DFT results

r2SCAN+D4 predicts that C4H5N3O5 [P-1] (-3.6% biaxial strain in the (001) plane, other dimensions held) (remark: doubtful) has an electron effective mass of 7.03 m_e.
DD-r2SCANH gives tetragonal ordered Sn<sub>0.5</sub>Ge<sub>0.5</sub>O<sub>2</sub> [I4<sub>1</sub>/amd, no. 141] a calculated band gap of 4.00 eV.
r2SCAN meta-GGA gives rhombohedral Cr<sub>3</sub>Zr<sub>4</sub>C<sub>2</sub>N<sub>5</sub> [R3m, no. 160] a formation energy of -1.16 eV/atom.
rev-vdW-DF2 gives rhombohedral Ni<sub>3</sub>S<sub>4</sub> [R-3m, no. 166] a volume of 14.9 Å³/atom. Experiment gives Ni3S4 (Fd-3m) a volume of 16.05 Å³/atom (diffraction).
r2SCAN meta-GGA gives AlS [Pnnm] a bulk modulus of 39 GPa.
DFT (PBEsol) predicts that tetragonal Pt<sub>3</sub>Mn<sub>5</sub> [P4/mmm, no. 123] (remark: doubtful) has a magnetic moment of 1.31 μB/atom.
HSE06+D3 predicts that C6H6N4O2 [P-1] (at 4 GPa) has a calculated band gap of 3.76 eV.
SG4 gives In8C4S2TeSe [Imm2] (remark: doubtful: it includes the strain energy of another functional's geometry) a formation energy of 0.48 eV/atom.
HSE06 hybrid DFT predicts that trigonal ordered Cd<sub>0.5</sub>Hg<sub>0.5</sub>S<sub>0.5</sub>Se<sub>0.5</sub> [P3m1, no. 156] has an electron effective mass of 0.08 m_e.
HSE06 hybrid DFT gives Eu2Zn7Al [P-4m2] (-1% uniaxial strain along [110]) a largest spin moment on one atom of 6.994 μB, an energy relative to the unstrained cell of 0.346 meV/atom and a uniaxial stress, positive in tension of -0.482 GPa.
DFT (PBEsol) gives tetragonal ZnHg<sub>2</sub>BeTe<sub>4</sub> [P-4m2, no. 115] an elastic Debye temperature of 183.1 K.
vdW-DF2 predicts that monoclinic NiPtFe<sub>3</sub>Cr [Pm, no. 6] (remark: doubtful) has a density of states within about 0.2 eV of the Fermi level of 0.972 states/eV per atom, a spin polarisation near the Fermi level of -24.36 % and a largest spin moment on one atom of 2.519 μB.
r2SCAN meta-GGA predicts that Fe2P-type Pt<sub>2</sub>Ge has a formation energy of -0.36 eV/atom.
DFT (PBEsol) gives tetragonal La<sub>2</sub>PO<sub>2</sub> [I4/mmm, no. 139] a formation energy of -2.65 eV/atom.
optB86b-vdW predicts that orthorhombic WVZr [Imma, no. 74] has a density of states within about 0.2 eV of the Fermi level of 1.185 states/eV per atom.
PBEsol+D3(BJ) gives orthorhombic InCuSbTe<sub>4</sub> [Imma, no. 74] a density of states within about 0.4 eV of the Fermi level of 0.589 states/eV per atom.